ordered PtGe$_{0.5}$Si$_{0.5}$(100) surface in Pmn2$_1$, 7.3 Å film by DFT-PBE (remark: doubtful: it includes the strain energy of another functional's geometry) => surface formation energy 1.3 J m⁻²
α-GaLiO$_2$ in R$\bar{3}$m, nitrogen incorporated on the oxygen sublattice, 1 in 14 by WC => total magnetization of the cell 1 Bohr magnetons, largest single-site spin moment (m$_{max}$) 0.529 Bohr magnetons
NbO$_8$Ti$_3$ in Cmmm, neutral oxygen vacancy (site 3 of 3), 24-atom cell by DFT-r2SCAN => average outward displacement of the defect's nearest neighbors 0.329 Å, maximum atomic displacement in the host lattice 0.406 Å
CN$_3$Nb$_4$ in Cmmm, boron incorporated on the nitrogen sublattice (site 2 of 2), 16.7% B by DFT-PBE => electronic DOS in a window of about ±0.4 eV centered on the Fermi energy 0.409 states/eV per atom
chalcopyrite CuInSe$_2$ by DFT-PBEsol => V/N 24 Å³ per atom [measured: volume = 24.26 Å³/atom (diffraction)]
ordered Al$_{0.5}$In$_{0.5}$P$_3$O$_9$ in P1 by MACE-MPA-0 (machine-learned potential) => transverse elastic wave velocity in the polycrystal 3.866 km/s, Debye temperature (elastic) 538.8 K
Al$_2$CoIr(110) surface in Fm$\bar{3}$m, 8.3 Å film by DFT-PBEsol => work function φ 5.0 eV
ordered Sn$_{0.25}$Si$_{0.25}$Ge$_{0.5}$ in Pmm2 by DFT (LDA) => V/N 24 Å³ per atom
ordered MgSn$_{0.5}$Si$_{0.5}$N$_2$ in I$\bar{4}$ by PET-MAD-S 1.6 (machine-learned potential) => V/N 12 Å³ per atom
D022-Ga$_3$Ti in I4/mmm by MACE-MPA-0 (machine-learned potential) => heat of formation -0.4 eV atom⁻¹
AuCo$_3$ in Pm$\bar{3}$m by MACE-MPA-0 (machine-learned potential) => longitudinal acoustic velocity (polycrystalline average) 4.883 km/s, transverse elastic wave velocity in the polycrystal 2.616 km/s, Debye temperature (elastic) 373.0 K
Hf3Zr in P-6m2, (11-20) surface, 8.0 Å film by DFT-PBE (remark: doubtful) => electronic DOS in a window of about ±0.2 eV centered on the Fermi energy 0.863 states/eV per atom
Cu3CdAl8 in Cmmm by DFT-PBE => electronic DOS in a window of about ±0.4 eV centered on the Fermi energy 0.277 states/eV per atom
O$_4$TaV(010) surface in Cmmm, 6.7 Å film by DFT-PBEsol => average distance from each atom to its closest neighbor 1.920 Å, distance between the top and bottom atomic planes of the slab 6.110 Å, min. internuclear distance 1.870 Å
In2Ga3AlAs3P3 in Cm by rSCAN (remark: doubtful: it includes the strain energy of another functional's geometry) => ΔE$_{mix}$ vs. Cm In$_2$Ga$_3$AlP$_6$ and Cm In$_2$Ga$_3$AlAs$_6$ 6.876 meV per atom
AlGa$_4$InN$_6$ in P3 by GFN1-xTB (tight binding) => G$_H$ 45.88 GPa, Young's modulus E in the Hill approximation 118.6 GPa, maximum zone-centre phonon frequency ω$_{max}$ of the modelled cell 521.4 1/cm, ΔE$_{mix}$ vs. P31m Ga$_5$AlN$_6$ and P31m In$_5$AlN$_6$ -43.70 meV per atom, VRH Poisson's ratio 0.293, empirical-model Hv 6.927 GPa
LuNbO$_4$(001) surface in P2/c, 10.4 Å film by r2SCAN+rVV10 (remark: doubtful: it includes the strain energy of another functional's geometry) => surface formation energy 1.3 J m⁻²
ordered Sb$_2$Se$_{0.5}$Te$_{2.5}$, ultrathin sheet by DFT-PBEsol => lattice parameter along the a axis 4.195 Å, cell parameter along the b axis 7.262 Å, thickness between the outermost atoms 7.348 Å
Mg2CdZn3O6 in Cm, Y substituting for Mg (site 2 of 2), 1 in 6 by DFT-r2SCAN => lattice parameter along the a axis 12.13 Å, cell parameter along the b axis 3.351 Å, lattice parameter c 7.845 Å, mean dopant-site bond length (CN = 4) 2.138 Å, volumetric strain based on volume per atom 3.203 %
laitakarite (Bi$_4$Se$_3$), neutral selenium vacancy (3-fold site), 28-atom cell by PBE0 => computed largest energy gap near the Fermi level 0.639 eV, computed E$_{LUMO}$ − E$_{HOMO}$ 0.639 eV
AlO$_4$ScZn in R3m, under -3% of biaxial strain in the (0001) plane (on the ordered crystal's own axes) by DFT-PBE => computed largest energy gap near the Fermi level 3.255 eV, computed E$_{LUMO}$ − E$_{HOMO}$ 3.255 eV
LaNbO$_4$ in I4$_1$/a by DFT-PBE => computed lowest direct bandgap 4.276 eV [measured: LaNbO4 (C2/c): optical gap = 4.35 eV (from a fit that allows for excitons, at an unstated temperature, by diffuse reflectance, on a powder)]
As$_3$Ga$_2$In in P3m1, neutral arsenic vacancy (next to 1 Ga and 3 In), 24-atom cell by DFT-PBE => average outward displacement of the defect's nearest neighbors -0.187 Å, maximum atomic displacement in the host lattice 0.376 Å
NbSe$_2$Te$_2$W in P3m1, vanadium incorporated on the tungsten sublattice, 1 in 4 by MACE-MPA-0 (machine-learned potential) (remark: doubtful: it includes the strain energy of another functional's geometry) => substitution energy E$_{sub}$ -0.3 eV
ilmenite-type LiNbO3 in R-3, (11-20) surface, 5.2 Å film by DFT-PBEsol => surface formation energy 0.6 J m⁻²
CuO$_6$V$_2$ in P$\bar{1}$, neutral oxygen vacancy (site 3 of 3), 36-atom cell by r2SCAN+D3(BJ)-ATM (remark: doubtful) => computed largest energy gap near the Fermi level 0.660 eV
AgCo$_2$Cu(010) surface in Cm, 5.2 Å film by vdW-DF-cx => magnetic moment 0.9 μB/atom
Cr$_2$Se$_4$Zn in Fd$\bar{3}$m, neutral selenium vacancy, 28-atom cell, from the pure elements by PET-OMat-S (machine-learned potential) => formation energy E$_f$ 2.8 eV
1T-TiSe2 in P-3m1, sheet, 1 layer by DFT (LDA) => work function φ 5.4 eV
FeSi-type RhSn by DFT-r2SCAN => heat of formation -0.5 eV atom⁻¹
anatase-type O$_2$Sn(110) surface, 5.7 Å film by DFT-PBEsol => electron affinity 5.2 eV [measured: O2Sn (P42/mnm): electron affinity = 4.8 eV]
ordered Sn$_{0.1}$Si$_{0.4}$Ge$_{0.5}$ in Cm, aluminum incorporated on the silicon sublattice (site 3 of 4), 1 in 12 by DFT (LDA) => lattice parameter along the a axis 13.20 Å, cell parameter along the b axis 3.959 Å, lattice parameter c 9.746 Å, mean dopant-site bond length (CN = 4) 2.437 Å, volumetric strain based on volume per atom 0.662 %